crystal & symmetry & system & expt. & method & remark & result \\
\hline
Ba2PVO6 & No. 123 & - & - & DFT-r2SCAN & - & net moment 0.18 μB/atom \\
RuIrO3 & R3c & - & - & DFT-PBE & - & volume 11.0 Å³/atom \\
TaHf2C3 & No. 71 & - & - & PET-MAD-S 1.6 (machine-learned potential) & - & volume 11.9 Å³/atom \\
CaHfCu7Hg3 & No. 6 & - & - & MACE-MPA-0 (machine-learned potential) & - & energy of formation 0.00 eV/atom \\
TiSnZrSe6 & No. 8 & in the unit cell of TiSnPtSe6 & - & PBE+D3(BJ) & - & density of states within about 0.2 eV of the Fermi level 0.239 states/eV per atom \\
GeO2 & No. 194 & - & GeO2 (phase not stated): formation enthalpy = -580 kJ/mol (298 K) & DFT (LDA) & doubtful: it includes the strain energy of another functional's geometry & energy of formation -1.68 eV/atom \\
ordered Si0.5Ge0.5 & No. 156 & pressure: 4 GPa & Si0.5Ge0.5 (diamond-type random alloy, Fd-3m): highest zone-centre phonon = 490 cm⁻¹ (film, 300 K, Raman scattering) & PET-MAD-S 1.6 (machine-learned potential) & without LO-TO splitting & top optical phonon 511 cm-1 \\
NbMoRuAu & F-43m & at 2 GPa & - & DFT-PBE & - & density of states within about 0.2 eV of the Fermi level 1.604 states/eV per atom; mean Fermi velocity 2.381 10⁵ m/s \\